Computed values

| formula | symmetry | case | method | volume per atom [Å³/atom] | observed |
|---|---|---|---|---|---|
| Ru-Rh compound RuRh | P-3m1 | - | MACE-MPA-0 (machine-learned potential) | 14 | - |
| wurtzite zinc telluride | - | - | PBE | 29 | volume 27.59 Å³/atom (diffraction) |
| CsCl-type MgAu | - | - | AM05 | 17 | volume 17.31 Å³/atom (diffraction) |
| Ta3V | Fm-3m | - | PBE | 17 | - |
| hexagonal SnPt | - | at a pressure of 4 GPa | LDA | 19 | SnPt (P63/mmc) at ambient pressure: volume 19.91 Å³/atom (diffraction) |
| NiAs-type CuSn | - | - | LDA | 18 | volume 19.33 Å³/atom (diffraction) |
| beta1-AlCu3 | - | +2.4% equibiaxial strain in (001) | PBEsol | 12 | - |
| L12 ScAl3 | Pm-3m | at 5 GPa | r2SCAN | 16 | - |
| 3C-silver | - | - | PET-OMAD-S (machine-learned potential) | 17 | volume 17.06 Å³/atom (diffraction) |
| fcc calcium | - | - | optB88-vdW | 40 | volume 43.63 Å³/atom (299 K, diffraction) |
| rutile GeO2 | P42/mnm | at 6 GPa | r2SCAN+D3(BJ) | 9 | GeO2 (P42/mnm) at ambient pressure: volume 9.26 Å³/atom (diffraction) |
| VWN2 | Imm2 | - | r2SCAN | 9 | - |
| face-centered cubic platinum | - | - | r2SCAN | 15 | volume 15.08 Å³/atom (diffraction) |
| LaAl2Ge2 (lanthanum aluminum germanide) | P-3m1 | - | PBE | 23 | volume 22.43 Å³/atom (diffraction) |
| rutile-type ruthenium(IV) oxide | - | +1.5% equibiaxial strain in (001) | PBEsol | 10 | unstrained RuO2 (P42/mnm): volume 10.46 Å³/atom (diffraction) |
| tetragonal cesium superoxide | - | - | revPBE | 26 | volume 24.55 Å³/atom (diffraction) |